First-principles data

C22F14 (C2/m), at 2 GPa | r2SCAN+rVV10 | computed smallest direct gap 2.322 eV; vs measured: C22F14 (P21/c): optical gap 1.78 eV (film, spectroscopic ellipsometry)
Hg3MgSe2Te2 (P3m1, #156) | B3LYP | computed smallest direct gap 0.318 eV
MgGeAl2In2O8 (Cm, #8) | DFT-HSE06 | computed smallest direct gap 3.872 eV
Rb4K8SbAsBi2 (Imm2, #44), under an applied pressure of 1 GPa | PBE0 | computed smallest direct gap 1.136 eV
InAlW2S8 (Cm, #8) | HSE12s | computed smallest direct gap 1.010 eV | median energy of the optical transitions 2.892 eV
In4BP5 (R3m), on the lattice of Ga4BP5 | HSE12 (remark: doubtful) | computed smallest direct gap 0.770 eV
BeZnSi2As4 (I-42m) | DFT-HSE06 | computed smallest direct gap 1.383 eV | median energy of the optical transitions 4.996 eV
C2N2S3 (Pnma), at 6 GPa | rVV10 | computed smallest direct gap 2.019 eV
Ag4Y4Se3STe4 (Pm, #6) | DFT-HSE06 | computed smallest direct gap 2.362 eV | hole mass (harmonic mean over directions) 0.794 m_e
GeBiSe3 (R-3, #148), fixed SiBiSe3 cell | B1WC | computed smallest direct gap 1.122 eV
In3Al2P3Sb2 (Imm2) | DFT-HSE06 | computed smallest direct gap 1.158 eV
Pb4MgS2Se3 (R3m, #160) | GW (G0W0 from r2SCAN) | computed smallest direct gap 1.936 eV
dry ice (CO2), +1.5% [110] uniaxial strain | HSE06+D3 | computed smallest direct gap 8.542 eV
CuScO3 (Pbcm, #57) | DFT-PBEsol | computed smallest direct gap 1.178 eV
LiK2Rb3As2 (R-3m, #166) | DFT-HSE06 | computed smallest direct gap 1.278 eV | shear modulus (Hill average) 7.06 GPa | Young's modulus (Hill average) 18.26 GPa | elastic constant C11 30.39 GPa | elastic constant C12 11.54 GPa | elastic constant C13 3.61 GPa
AgCsO2 (Pmmm, #47) | PBEsol+D3(BJ) | computed smallest direct gap 1.079 eV